Calculated properties

r2SCAN, for the best-conducting or the mean polarisation run on ZnCa (No. 63) finished: lowest plasmon energy ħω_p (highest-conductivity or averaged polarization) = 10.63 eV
r2SCAN+rVV10 run on In2CdPt2Pd (No. 65) finished: formation enthalpy = -0.50 eV atom⁻¹
HSE06 run on Ti4O2N3F3 (No. 1) finished: calculated E_g = 2.93 eV
phonons alone in r2SCAN, at 300 K run on NiZn3 (I4/mmm) finished: electron MFP at 300 K from r²SCAN = 13.0 nm
r²SCAN run on Cr2NiS4 (No. 12) (remark: the magnetic order is undecided) finished: largest site-resolved magnetic moment = 2.62 μ_B, saturation magnetization = 0.00 T, lowest energy among non-FM spin configurations, referenced to FM = -69 meV per magnetic atom; vs experiment: ordered moment = 1.57 μB (for Cr, 1.8 K, powder neutron diffraction)
PBEsol, quasi-harmonic to first order run on Ga2ZnMo3B3 (No. 63) finished: α_L (directional mean, 300 K, PBEsol) = 8.5 ×10⁻⁶ K⁻¹, DFT-PBEsol average linear TEC in the range 300–1000 K = 9.5 ×10⁻⁶ K⁻¹, mode-averaged Grüneisen parameter at 300 K calculated with the PBEsol functional = 1.83, α_V B_T (300 K, PBEsol) = 5.38 MPa/K
r2SCAN+rVV10 run on Bi4Li2K3 (No. 139) finished: transparency bandwidth above the lowest plasmon energy = 0.00 eV, width of the hyperbolic energy window = 2.29 eV, C* = 5, CIELAB L* = 87, a* (redness/greenness) = -2, CIELAB b* = 4
r²SCAN run on ZnBa2Li7 (No. 139) finished: magnetic moment = 0.03 Bohr magnetons per atom
isotropic Eliashberg theory in PBEsol run on Pd2GaSi (Fm-3m) finished: isotropic Eliashberg T_c = 4.0 K
r²SCAN run on ZnGaSbTe (R3m) finished: ion-clamped dielectric constant = 11.10
r²SCAN run on SrGe2O (No. 160) finished: calculated lowest direct bandgap = 0.79 eV
r2SCAN with independent particles and HSE06's gap run on Ti2Ba3O7 (No. 139) finished: IPA optical dielectric constant = 4.76, Abbe value = 20.2, polarization-dependent absorption edge shift = 0.58 eV, α(589 nm) = 0.00 per μm